Simulation summary

r²SCAN predicts that rhombohedral InAl₃O₆ (space group R-3) has an energy of formation of -2.8 eV/atom.
SCAN gives tetragonal La₂NiCuSb₄ (space group P-4m2) (remark: doubtful: it includes the strain energy of another functional's geometry) an energy of formation of -0.8 eV/atom.
PET-MAD-S 1.6 (machine-learned potential) predicts that monoclinic PbSn₂ (space group P2) has an energy of formation of 0.1 eV/atom.
revPBE gives trigonal PbSi₂ (space group P3m1) (remark: doubtful: it includes the strain energy of another functional's geometry) an energy of formation of 0.3 eV/atom.
PET-OMat-S (machine-learned potential) gives monoclinic ZrVC₂ (space group C2/m) an energy of formation of -0.6 eV/atom.
PBE+U predicts that orthorhombic Cs₃CuCrO₄ (space group Amm2) has an energy of formation of -1.5 eV/atom.
TPSS predicts that orthorhombic Sn₂PbSi₅ (space group Cmm2) (remark: doubtful: it includes the strain energy of another functional's geometry) has an energy of formation of 0.3 eV/atom.
PET-OMAD-S (machine-learned potential) gives rhombohedral Sc₈AlInN₁₀ (space group R-3m) an energy of formation of -1.8 eV/atom.
GGA-PBE gives Heusler TaRu₂Al (space group Fm-3m) an energy of formation of -0.7 eV/atom.
MACE-MPA-0 (machine-learned potential) predicts that orthorhombic HfZr₂Cr (space group Pmmm) has an energy of formation of 0.3 eV/atom.
DFT-LDA gives trigonal GaB₅N₄P₂ (space group P3m1) (remark: doubtful: it includes the strain energy of another functional's geometry) an energy of formation of 0.1 eV/atom.
GGA-PBE gives orthorhombic HoTb₂Co₄Si₄ (space group Immm) an energy of formation of -0.6 eV/atom.
GGA-PBE gives cubic perovskite BaMoO₃ (space group Pm-3m) an energy of formation of -2.4 eV/atom. As measured, it has a formation enthalpy of -1234 kJ/mol.
MACE-MPA-0 (machine-learned potential) predicts that orthorhombic Al₃BSb₂As₂ (space group Pmm2) has an energy of formation of -0.1 eV/atom.
GGA-PBE predicts that rhombohedral CuBiH₄ (space group R-3m) has an energy of formation of 0.6 eV/atom.
PET-OMat-S (machine-learned potential) gives tetragonal MgPbBi₂ (space group P4/mmm) an energy of formation of 0.0 eV/atom.
MACE-MPA-0 (machine-learned potential) gives trigonal HfZrTaO₆ (space group P-3m1) (P-3m1 order with 33% unlike pairs) an energy of formation of -3.2 eV/atom.
PBE+D3 predicts that tetragonal Li₄SrSe₂I₂ (space group P4/mmm) has an energy of formation of -1.5 eV/atom.
r²SCAN gives rock salt NbC an energy of formation of -0.7 eV/atom. Measurements on NbC (Fm-3m) find a formation enthalpy of -141 kJ/mol.
GGA-PBEsol gives CsCl-type PdMg (space group Pm-3m) an energy of formation of -0.7 eV/atom.
GGA-PBE gives Tm2Ni12P7 (space group P-6) an energy of formation of -0.8 eV/atom.
GGA-PBEsol predicts that orthorhombic NbSi₂CGe₂ (space group Imm2) has an energy of formation of 0.2 eV/atom.
r²SCAN predicts that B2 ZnAu (space group Pm-3m) has an energy of formation of -0.2 eV/atom. When it is measured, the formation enthalpy is -46.1 kJ/mol (298 K).
GGA-PBE gives trigonal HfMoN₂ (space group P-3m1) an energy of formation of -0.8 eV/atom.